DFT results

IrAlO4 (P-42_1m, no. 113); AM05; DOS within ~0.4 eV of E_F: 0.368 states/eV per atom
Pb2CrWO6 (Fm-3m); LDA; DOS within ~0.2 eV of E_F: 0.204 states/eV per atom; DOS spin polarization near E_F: -90.04 %; maximum spin magnetic moment on a single atom: 2.190 μ_B
Sc6AsP4Bi (C2/m, no. 12); HSE06; theoretical band-gap energy: 0.00 eV
MgBeSi2P4 (I-4, no. 82); r2SCAN; volume per atom: 18.7 Å3/atom
CrAlF6 (Fm-3m); r2SCAN; E_form: -3.46 eV atom⁻¹
Ni3Sn4 (C2/m, no. 12), -3.6% uniaxial strain along [100]; r2SCAN (remark: doubtful: the average over energy may be far from the value at the Fermi level itself, and can even change the other way); DOS within ~0.2 eV of E_F: 0.388 states/eV per atom
Heusler MnNi2Sb (Fm-3m, no. 225); PBEsol; magnetization M: 0.98 μB per atom [experimental value: saturation moment per atom 0.8175 μB (low-temperature magnetization)]
AlHf2NbO8 (I-4m2), -1.6% biaxial strain in the (001) plane; SevenNet-l3i5 (machine-learned potential); volume per atom: 12.1 Å3/atom